First-principles data

Calculations on hexagonal Ti2SnN [P63/mmc, hexagonal] with DFT (r2SCAN) yield an E_form of -1.17 eV/atom.
With BEEF-vdW, we obtain for orthorhombic InAl3AsBi3 [Amm2, orthorhombic] an E_form of 0.00 eV/atom.
Calculations on hexagonal TiS [P-6m2, hexagonal] with DFT-PBEsol yield a DOS within ~0.4 eV of E_F of 0.316 states/eV per atom.
With PET-OMat-S (machine-learned potential), we obtain for hexagonal SrCu2Al9 [P6/mmm, hexagonal] a lowest zone-center optical phonon frequency (negative if imaginary) of -42.02 cm⁻¹.
Calculations on omega-Nb with DFT-PBEsol yield a volume per atom of 17.8 Å3/atom. Experimentally, Nb (Im-3m) has a volume of 18.07 Å³/atom (diffraction).
Calculations on rhombohedral AlVCl6 [R-3, rhombohedral] with hybrid DFT (HSE06) yield a calculated band gap of 2.55 eV.
With DFT (r2SCAN), we obtain for rhombohedral Cd4PbS3Te2 [R3m, rhombohedral] (on the lattice of Cd4HgS3Te2) an avg. NN distance r_NN of 2.612 Å and an average nearest-neighbor distance at the 4-coordinate Pb site of 2.784 Å.
With hybrid DFT (HSE06), we obtain for CaCu2SiAs [I4mm] a calculated band gap of 0.00 eV.
Calculations on tetragonal AgInTe2 [I-42d, tetragonal] (+1.5% uniaxial strain along [110]) with PBEsol+D3(BJ) yield a strain energy per atom of 0.881 meV/atom and a uniaxial stress (tension positive) of 0.591 GPa.
With mBJ, we obtain for hexagonal CdS (+3% biaxial strain in the (0001) plane) a calculated minimum vertical band gap of 2.580 eV. In experiments on unstrained CdS (P63mc), the band gap is 2.5 eV (298 K).
With DFT-PBEsol, we obtain for tetragonal TiCrN [P4/nmm, tetragonal] a calculated band gap of 0.00 eV.
Calculations on tetragonal MgAg2SiSe4 [I-42m, tetragonal] with DFT-PBEsol yield an E_form of -0.47 eV/atom.